Computed values

At the G0W0 with spin-orbit coupling level, SrSI (space group C2/m, No. 12) shows a calculated band gap of 4.72 eV. At the G0W0 with spin-orbit coupling level, ilmenite-type ZnSnO₃ shows a calculated band gap of 3.74 eV. When it is measured, the optical gap is 3.7 eV (at an unstated temperature, by optical absorption). According to DD-r2SCANH with spin-orbit coupling, the thallium copper zirconium selenide Tl₂Cu₂Zr₃Se₈ (space group C2/m, No. 12) has a calculated band gap of 1.08 eV. According to r2SCAN meta-GGA, the rubidium hafnium fluoride RbHfF₅ (space group Cmce, No. 64) has a calculated band gap of 7.53 eV. According to HSE06 hybrid DFT, the lanthanum bismuth sulfide LaBiS₃ (space group Pnma, No. 62) has a calculated band gap of 2.28 eV. At the r2SCAN meta-GGA level, the gold gallium antimonide Au₂Ga₂Sb (space group P3̄m1, No. 164) shows a calculated band gap of 0.00 eV. According to r2SCAN+rVV10, Pt2Bi3Sb (space group P21) has a calculated band gap of 0.00 eV. At the r2SCAN meta-GGA level, the samarium gadolinium aluminum oxide SmGd₃Al₄O₁₂ (space group Pm, No. 6) (remark: 4f levels left out) shows a calculated band gap of 4.58 eV. At the HSE06 hybrid DFT level, CaVO2 (space group R-3m) shows a calculated band gap of 3.28 eV. At the r2SCANh level, Mg27TeSe26 (space group Fm-3m) shows a calculated band gap of 2.84 eV. At the r2SCAN+rVV10 level, InSbSe (space group Pbam) shows a calculated band gap of 0.84 eV. At the HSE06 hybrid DFT level, DyZnPO (space group R3̄m, No. 166) (remark: 4f levels left out) shows a calculated band gap of 1.95 eV.